Simulation summary

Q: What does PBEsol give for B₆TaW₂ [No. 166]?
A: The formation energy is -0.34 eV/atom.

Q: What does r²SCAN give for MnPd2In [Fm-3m] (at 10 GPa)?
A: The density of states within about 0.2 eV of the Fermi level is 0.396 states/eV per atom, the mean Fermi velocity is 8.559 10⁵ m/s, the spin polarisation near the Fermi level is -18.52 % and the largest spin moment on one atom is 4.212 μB.
As measured, MnPd2In (Fm-3m) at ambient pressure has an ordered moment of 4.3 μB (powder, for Mn, neutron diffraction).